GGA-PBE predicts that the (001) surface of MoP4 in C2/c (10.8 Å film) (remark: doubtful: it includes the strain energy of another functional's geometry) has a specific surface energy of 0.95 J/m².
GGA-PBEsol gives a C-for-B substitution in MgTiB4 in P6/mmm (x_C = 25%) an average DOS within approximately ±0.4 eV of the Fermi level of 0.248 states/eV per atom.
GGA-PBE gives Mn2CoGaN in P4/mmm a volume of 10.8 Å3/atom.
GGA-PBE gives ordered CdSe0.8Te0.2 in I-4m2 a hole effective mass (harmonic mean over directions) of 0.130 m_0, a Hill shear modulus of 14.53 GPa, a VRH-averaged elastic modulus E of 39.17 GPa, an elastic modulus C11 of 67.43 GPa and an elastic modulus C12 of 25.04 GPa.
r²SCAN predicts that a Sb-for-As substitution (next to 4 Al) in InGaAl4As6 in P2 (1 of 12 replaced) has a lattice parameter a of 5.795 Å, a b-axis lattice constant of 5.796 Å, a c lattice constant of 9.120 Å, an average nearest-neighbor distance at the 4-coordinate dopant site of 2.618 Å and a volumetric strain based on volume per atom of 2.227 %.
GGA-PBEsol gives the tetragonal rutile SnO2(110) surface (6.8 Å thick film) a conduction band minimum below the vacuum level of 6.54 eV. As measured, SnO2 (P42/mnm) has an electron affinity of 4.3 eV.
GGA-PBE gives the NaMnF4(001) surface in P2_1/c (11.2 Å thick film) a mean nearest-neighbour distance of 1.931 Å, a z_max − z_min of the slab's atomic positions of 10.05 Å and a min. internuclear distance of 1.823 Å.
r²SCAN+D3(BJ)-ATM gives the (11-20) surface of GaAlInP3 in P3m1 (7.9 Å film) an IP of 5.68 eV.
AM05 predicts that Ga5Al2Sb7 in Imm2 has a computed max. energy gap near EF of 0.392 eV and a computed E_gap (HOMO-LUMO) of 0.392 eV.
DFT-LDA predicts that CsLi2AuS2 in C2/m has a hole effective mass (harmonic mean over directions) of 1.529 m_0.
PET-OMat-S (machine-learned potential) gives a neutral Pt vacancy in Janus PtSSe in P3m1 (27-atom supercell, referenced to the pure elements) (remark: doubtful: it includes the strain energy of another functional's geometry) an E_f of 2.19 eV.
HSE06@PBE gives the rock-salt CsI(001) surface (11.5 Å thick film) an IP of 6.12 eV. As measured, CsI (Pm-3m) has an ionisation energy of 6.4 eV (photoemission threshold).
DFT-LDA predicts that orthorhombic NiGe in Pnma has an average DOS within approximately ±0.2 eV of the Fermi level of 0.276 states/eV per atom.
DFT-LDA predicts that a neutral Sc vacancy (site 3 of 3) in YSc5N6 in P-3m1 (supercell size: 36 atoms) has a mean radial displacement of the defect's first coordination shell (positive outward) of 0.163 Å and a largest displacement of a host atom of 0.165 Å.
MACE-MPA-0 (machine-learned potential) predicts that LiFe6Ge4 in R-3m has a volume of 13.0 Å3/atom. When it is measured, the volume is 13.13 Å³/atom (diffraction).
HSE06@PBE predicts that ordered Ga0.75Al0.25As in P3m1 has a computed direct gap Eg,dir of 1.391 eV. When Ga0.75Al0.25As (alloy, F-43m) is measured, the band gap is 1.81 eV (film, 300 K, direct, reflectivity).
GGA-PBEsol gives the ordered Cd0.2Zn0.8Se(100) surface in I-4m2 (4.0 Å thick film) a specific surface energy of 0.33 J/m².
GGA-PBEsol gives the R8 Ge(11-20) surface in R-3 (7.5 Å layer with hydrogen surface passivation) a conduction band minimum below the vacuum level of 3.60 eV.
GGA-PBEsol gives the B27 TiSi(001) surface (12.3 Å thick film) an average DOS within approximately ±0.2 eV of the Fermi level of 0.755 states/eV per atom.
GGA-PBE gives rock-salt MgO (remark: doubtful: it includes the strain energy of another functional's geometry) a heat of formation of -2.67 eV/atom. Measurements on it find a formation enthalpy of -601.7 kJ/mol (298 K, coarse-crystalline).
r²SCAN+D3(BJ) gives a free-standing 2D crystal of ordered GaTe0.5Se0.5 in P6_3mc (3 ML) (remark: doubtful) a conduction band minimum below the vacuum level of 4.67 eV.
GGA-PBEsol predicts that AlAsO4 in I-4 has a lattice parameter a of 5.122 Å and a c lattice constant of 7.566 Å.
GGA-PBEsol predicts that HfTaSi in Amm2 has an average DOS within approximately ±0.2 eV of the Fermi level of 0.710 states/eV per atom.
GGA-PBE predicts that a Ga-for-Si substitution (site 1 of 2) in SnGeSi2O8 in Cmm2 (1 of 4 replaced) has a lattice parameter a of 6.303 Å, a b-axis lattice constant of 6.400 Å, a c lattice constant of 5.878 Å, an average nearest-neighbor distance at the 6-coordinate dopant site of 1.982 Å and a volumetric strain based on volume per atom of 3.640 %.